DFT results

Calculations on lithium rhodium oxide (Li<sub>3</sub>RhO<sub>4</sub>) in Cmmm, No. 65 (-2% (010) biaxial strain) with r²SCAN+D3(BJ) yield a magnetization M of 0.00 μ_B/atom.
Calculations on epsilon-Ag3Sn in Pmmn with PBEsol yield a volume per atom of 18.2 Å3/atom. Experimentally, Ag3Sn (Pmmn) has a volume of 18.49 Å³/atom (diffraction).
With PBEsol, we obtain for ordered HgSe<sub>0.75</sub>Te<sub>0.25</sub> in R3m, No. 160 (-2.4% (11-20) biaxial strain) a strain energy per atom of 7.624 meV per atom and an avg. in-plane stress (+ = tension) of -1.717 GPa.
Calculations on NaAlS2 in C2/c with MACE-MPA-0 (machine-learned potential) (remark: without LO-TO splitting) yield a highest Γ-point phonon frequency of 477 1/cm.
Calculations on Ga2Al5As2Sb5 in R3m with PET-OMat-S (machine-learned potential) yield a Hill shear modulus of 30.41 GPa, a Young's modulus (Voigt–Reuss–Hill average) of 76.19 GPa, a C<sub>11</sub> of 96.61 GPa, a C<sub>12</sub> of 31.53 GPa, a C<sub>13</sub> of 24.79 GPa and a C<sub>33</sub> of 107.0 GPa.
With rVV10, we obtain for Ga2Al3Se8 in C2/m a mean density of states in a window of roughly ±0.4 eV centred on E<sub>F</sub> of 0.282 states/eV per atom.
Calculations on rubidium indium bismuth iodide (RbIn<sub>2</sub>BiI<sub>6</sub>) in R3, No. 146 with HSE06 yield a volume per atom of 50.2 Å3/atom.
With HSE06, we obtain for ordered Mg<sub>0.25</sub>Cd<sub>0.75</sub>Se<sub>0.25</sub>Te<sub>0.75</sub> in R3m, No. 160 (+2.4% shear deformation between [11-20] and [0001]) a lowest Γ-point phonon frequency excluding acoustic modes (imaginary reported as negative) of 25.23 1/cm.